Simulation summary

PBEsol run on trigonal Nb4V2C3N3 (space group P3m1), +2% biaxial strain parallel to (11-20) finished: cell volume per atom = 10.3 A^3/atom
GFN1-xTB (tight binding) run on cubic ordered GaSb0.25P0.75 (space group P-43m) finished: cell volume per atom = 23.9 A^3/atom
MACE-MPA-0+D3(BJ) (machine-learned potential) run on 1T-tin diselenide (space group P-3m1), +0.5% [11-20] uniaxial strain finished: cell volume per atom = 25.8 A^3/atom; vs measured: unstrained SnSe2 (P-3m1): volume = 25.74 Å³/atom (diffraction)
PET-OMat-S (machine-learned potential) run on hexagonal TiWPS (space group P-6m2) finished: cell volume per atom = 15.8 A^3/atom
rev-vdW-DF2 run on calomel (mercurous chloride) finished: cell volume per atom = 27.7 A^3/atom; vs measured: volume = 27.35 Å³/atom (diffraction)
MACE-MPA-0 (machine-learned potential) run on rhombohedral ordered Si0.5Ge0.5 (space group R-3m) finished: cell volume per atom = 21.7 A^3/atom
PBE run on rhombohedral lead metagermanate (PbGeO3) (space group R32) finished: cell volume per atom = 13.5 A^3/atom; vs measured: PbGeO3 (R-3): volume = 17.08 Å³/atom (293 K, diffraction)
PBEsol run on tetragonal ZrMnCu2 (space group P4mm) finished: cell volume per atom = 14.5 A^3/atom
WC run on trigonal Sr3Nb2ZrO9 (space group P-3m1) finished: cell volume per atom = 13.4 A^3/atom
PBE run on raspite (lead tungstate) (space group P2_1/c), -0.5% [100] uniaxial strain finished: cell volume per atom = 15.8 A^3/atom; vs measured: unstrained PbWO4 (P21/c): volume = 14.89 Å³/atom (diffraction)
PET-OMAD-S+D3(BJ) (machine-learned potential) run on rhombohedral IGZO (InGaZnO4) (space group R3m), +0.75% biaxial strain parallel to (0001) finished: cell volume per atom = 11.6 A^3/atom
PET-OMat-S (machine-learned potential) run on orthorhombic Sr3HfSn2S9 (space group Cmmm) finished: cell volume per atom = 25.3 A^3/atom
PBE run on orthorhombic RuCo7 (space group Amm2), -1% [010] uniaxial strain finished: cell volume per atom = 11.2 A^3/atom
PET-MAD-S 1.6 (machine-learned potential) run on trigonal RuCoPtSi6 (space group P3m1) finished: cell volume per atom = 14.4 A^3/atom
MACE-MPA-0 (machine-learned potential) run on cubic HgTiPt2 (space group Fm-3m) finished: cell volume per atom = 17.2 A^3/atom
PET-OMAD-S (machine-learned potential) run on tetragonal NaAuRe2O8 (space group I-4) finished: cell volume per atom = 13.7 A^3/atom